{"compound": "CdMg2ZnO4", "space_group": "Amm2", "method": "MACE-MPA-0 (machine-learned potential)", "compression modulus [GPa]": 94}
{"compound": "MgHgS2", "space_group": "R3m", "system": "P substituting for S (next to 1 Hg and 3 Mg), 1 in 14", "method": "DFT (LDA)", "remark": "doubtful", "total spin moment per cell [μ_B]": 0.492, "highest spin magnetic moment among all atomic sites [μ_B]": 0.190}
{"compound": "Zn3Pb", "space_group": "Pm-3m", "method": "DFT-PBEsol", "mean density of states in a window of roughly ±0.4 eV centred on E_F [states/eV per atom]": 0.398, "arithmetic mean of the Voigt and Reuss shear moduli [GPa]": 6.08, "Young's modulus (Voigt–Reuss–Hill average) [GPa]": 17.62, "maximum zone-centre phonon frequency ω_max of the modelled cell [cm^-1]": 132.2, "Poisson's ratio (Voigt–Reuss–Hill average)": 0.450, "polycrystalline P-wave velocity [km/s]": 2.729}
{"compound": "ordered Sc0.5In0.5N (11-20)", "space_group": "R-3m", "system": "11.5 Å slab", "method": "r²SCAN+D3(BJ)", "ionization energy [eV]": 4.2}
{"compound": "Cd2ZnS2Se (11-20)", "space_group": "P3m1", "system": "4.1 Å slab", "method": "PET-MAD-S 1.6+D3(BJ) (machine-learned potential)", "surface formation energy [J m-2]": 0.5}
{"compound": "half-Heusler YPtSb", "method": "DFT-PBEsol", "volume per atom [A^3/atom]": 23, "experiment": "volume 23.05 Å³/atom (diffraction)"}
{"compound": "PtPd5GeSi2", "space_group": "P1", "system": "neutral missing Si atom (v_Si) (next to 8 Pd and 1 Pt), 27 atoms per supercell", "method": "r²SCAN+rVV10", "mean density of states in a window of roughly ±0.4 eV centred on E_F [states/eV per atom]": 0.334}
{"compound": "θ-CuGa2 (001)", "space_group": "P4/mmm", "system": "11.5 Å slab", "method": "DFT-PBEsol", "avg. NN distance r_NN [Å]": 2.588, "height difference between the highest and lowest nuclei in the film [Å]": 9.365, "shortest interatomic contact [Å]": 2.531}